PBEsol run on Ni9Al2Ge (nickel aluminum germanide) (P4/mmm), +2.25% biaxial strain in the (100) plane finished: calculated band gap Eg = 0.00 eV
PBEsol run on NaI (Fm-3m), -4.5% uniaxial strain along [111], other dimensions held (remark: doubtful) finished: softest optical mode frequency at q = 0 (negative if unstable) = 138.1 cm-1
PBEsol run on MgTe3 (P-421m), -1% biaxial strain in the (001) plane finished: calculated band gap Eg = 0.41 eV
PET-OMat-S (machine-learned potential) run on ordered Sn0.25Ge0.125Si0.625 (R3m), +2% biaxial strain in the (100) plane finished: strain energy = 8.290 meV/atom, direction-averaged in-plane stress σip (positive for tension) = 2.649 GPa
PET-OMat-S (machine-learned potential) run on BaSr2Mn3O9 (barium strontium manganese oxide) (P-3m1) (remark: not the ground state) finished: softest optical mode frequency at q = 0 (negative if unstable) = 37.99 cm-1
r2SCAN run on Cs2AgSbCl6 double perovskite (Fm-3m) finished: electron effective mass m* = 0.36 m₀
MACE-MPA-0 (machine-learned potential) run on ordered Cd2Sn0.5Si0.5O4 (F-43m) finished: GH = 35.04 GPa, Hill-averaged Young's modulus = 96.06 GPa, C11 = 166.5 GPa, C12 = 102.5 GPa, C44 = 37.20 GPa, ν_VRH = 0.371
PBE+D3(BJ) run on ordered InTe0.5Se0.25S0.25 (P3m1) (remark: doubtful) finished: density = 5.392 g cm⁻³
PBE run on BaPbTi2O6 (barium lead titanium oxide) (P4mm) (remark: doubtful) finished: electron effective mass m* = 0.77 m₀
PBEsol+D3 run on Sn2S3Se (P3m1), at 1.5 GPa finished: calculated band gap Eg = 0.48 eV
SevenNet-l3i5 (machine-learned potential) run on cubic BiRb3 (Fm-3m) finished: GH = 5.67 GPa, Hill-averaged Young's modulus = 14.20 GPa, C11 = 12.82 GPa, C12 = 7.93 GPa, C44 = 9.84 GPa, ν_VRH = 0.252
LDA run on Hf2TaS5Se (Cm), +3% biaxial strain in the (001) plane, other dimensions held finished: density of electronic states g(E) within roughly 0.2 eV on either side of the Fermi level = 0.332 states/eV per atom
PBE+U run on NaLiMn4O8 (Pmmn) finished: formation enthalpy = -1.99 eV atom⁻¹
PET-OMAD-S (machine-learned potential) run on intermetallic RhCuAl2 (P4/mmm) finished: bulk modulus = 153 GPa
PBEsol run on zinc-blende ZnS, +2.4% uniaxial strain along [111] finished: softest optical mode frequency at q = 0 (negative if unstable) = 268.6 cm-1, ε∞ (isotropic average) = 6.083, long-wavelength index of refraction (isotropic average) = 2.466 [measured: unstrained ZnS (F-43m): refractive index = 2.37 (at 589 nm); unstrained ZnS (zincblende, F-43m): electronic permittivity = 5.07]
MACE-MPA-0 (machine-learned potential) run on ordered Mo0.5W0.5Co2 (F-43m) finished: GH = 101.7 GPa, Hill-averaged Young's modulus = 265.3 GPa, C11 = 354.7 GPa, C12 = 162.2 GPa, C44 = 105.5 GPa
PBEsol run on anatase-type tin(IV) oxide (I41/amd), +2.4% biaxial strain in the (001) plane finished: V/N = 14.1 Å³ per atom [measured: unstrained SnO2 (P42/mnm): volume = 11.91 Å³/atom (diffraction)]
PBEsol run on cubic SrSnO3 (Pm-3m), at 5 GPa finished: lattice parameter a = 4.016 Å, density = 6.521 g cm⁻³, average nearest-neighbor distance = 2.174 Å, shortest Sr–neighbor distance in the first coordination shell = 2.840 Å, longest Sr–X distance (X = first-shell neighbor) = 2.840 Å, volume strain εV = -2.895 % [measured: SrSnO3 (perovskite, Pnma) at ambient pressure: density = 6.434 g/cm³ (from unit-cell volume)]
HSE06 run on ordered Ge0.5Si0.5O2 (Cmmm) finished: calculated minimum direct energy gap = 4.752 eV
MACE-MPA-0 (machine-learned potential) run on stannite copper zinc tin selenide, at 8 GPa finished: softest optical mode frequency at q = 0 (negative if unstable) = 38.42 cm-1
PBEsol run on plumbous fluoride (Fm-3m), started as fluorite finished: formation enthalpy = -2.38 eV atom⁻¹ [measured: formation enthalpy = -675.99 kJ/mol, or -2.3354 eV/atom (β, 298.15 K)]
revPBE run on intermetallic Ag4CuAl5 (P-6m2), -2.25% uniaxial strain along [0001] finished: V/N = 16.5 Å³ per atom
PET-OMat-S (machine-learned potential) run on AgLa3SiS7 (P63), -1.5% uniaxial strain along [0001] finished: V/N = 23.1 Å³ per atom [measured: unstrained AgLa3SiS7 (P63): volume = 22.67 Å³/atom (293 K, diffraction)]
r2SCAN run on MgZnO2 (R-3m) finished: V/N = 9.5 Å³ per atom
LDA run on SnGe (P3m1), on the lattice of InSn (remark: doubtful) finished: density of electronic states g(E) within roughly 0.2 eV on either side of the Fermi level = 0.577 states/eV per atom, Fermi velocity averaged over the Fermi surface = 8.214 10⁵ m/s
PBE0@PBE run on Y3GaO6 (Cmc21), +1% uniaxial strain along [001], other dimensions held finished: calculated band gap Eg = 6.28 eV [measured: unstrained Y3GaO6 (Cmc21): band gap = 5.49 eV (powder, UV-visible absorption)]
PET-OMat-S (machine-learned potential) run on magnetite (triiron tetraoxide) (Fd-3m) (remark: not the ground state) finished: V/N = 11.4 Å³ per atom [measured: volume = 10.56 Å³/atom (diffraction)]
LDA run on ordered InP0.25As0.75 (Pmm2) (remark: without LO-TO splitting) finished: maximum zone-center phonon frequency (no LO-TO splitting) = 311 cm-1
SevenNet-l3i5 (machine-learned potential) run on scandium orthotantalate (Cmc21) finished: softest optical mode frequency at q = 0 (negative if unstable) = 28.29 cm-1
PBE+D3(BJ) run on elemental selenium (Pbam) finished: V/N = 21.9 Å³ per atom [measured: Se (P21/c): volume = 28.47 Å³/atom (173 K, diffraction)]
PBEsol run on Fe3RhN (iron rhodium nitride) (Pm-3m) finished: Debye temperature from elastic constants = 509.0 K
PBE run on ZrNb2H4 (zirconium niobium hydride) (I41/a) finished: formation enthalpy = -0.33 eV atom⁻¹